BiSb3Te6, sheet / PBEsol / lattice constant a 4.261 Å / lattice constant b 7.393 Å / mean distance to the nearest neighbour 3.009 Å / height between the outermost atoms 7.410 Å
La2Mn2O3Se2 [I4/mmm, #139], no spin / PBE / lattice constant a 3.983 Å / lattice constant c 18.04 Å / density 6.890 g/cm³ / mean distance to the nearest neighbour 2.279 Å [expt.: La2Mn2O3Se2 (I4/mmm): a = 4.139 Å (powder, 295 K, combined X-ray and neutron Rietveld refinement)]
HfZrTiN3 [Imm2, #44], -2% biaxial strain in the (001) plane / PBE / lattice constant a 3.103 Å / lattice constant b 4.390 Å / lattice constant c 9.643 Å / density 9.091 g/cm³ / mean distance to the nearest neighbour 2.191 Å / shortest distance from Zr to its first shell of neighbours 2.195 Å
Fe2CoNiB4 [Pm, #6], -1% biaxial strain in the (001) plane / PBE / lattice constant a 3.933 Å / lattice constant b 2.954 Å / lattice constant c 5.388 Å / density 7.229 g/cm³ / mean distance to the nearest neighbour 1.949 Å / shortest distance from Fe to its first shell of neighbours 2.108 Å